Simulation summary

Within r²SCAN+D3(BJ), ZrSnS2Te2 (P3m1) (+1.5% uniaxial strain along [11-20]) (remark: without LO-TO splitting) is found to have a top zone-centre optical mode of 300 1/cm.
cubic MgTiAuLi (F4̄3m, #216) was studied in r²SCAN+SOC, where its formation energy per atom equals -0.37 eV/atom.
Within DFT-PBEsol, tetragonal MgVPd₂ (P4/mmm, #123) is found to have a ρ0λ within the basal plane of 9.478 10⁻¹⁶ Ω m², a ρλ along the c-axis of 12.13 10⁻¹⁶ Ω m², a Poisson's ratio (Voigt–Reuss–Hill average) of 0.284, a polycrystalline longitudinal sound velocity of 5.484 km/s, a polycrystalline shear wave velocity of 3.014 km/s and a θD from elastic constants of 409.9 K.
Within HISS, LiNbO2 (P63/mmc) (+1% biaxial strain in the (10-10) plane) is found to have an atomic volume of 9.5 Å3/atom. Experimentally, unstrained LiNbO2 (P63/mmc) has a volume of 9.66 Å³/atom (diffraction).